First-principles data

We ran r2SCAN+U on cubic lithium manganese(III,IV) oxide [P4332, No. 212] and found that its average volume per atom is 10.1 Å³/atom. Experiment gives LiMn2O4 (Fd-3m) a volume of 10.02 Å³/atom (diffraction).
When orthorhombic caesium metaphosphate [Pbcm, No. 57] is calculated with r2SCAN0, the average volume per atom is 20.6 Å³/atom.
We ran DFT-r2SCAN on orthorhombic ruthenium silicide Ru3Si [Pnma, No. 62] and found that its average volume per atom is 13.3 Å³/atom.
We ran DFT-r2SCAN on trigonal cobalt rhodium silicide Co2RhSi [P-3m1, No. 164] and found that its average volume per atom is 12.3 Å³/atom.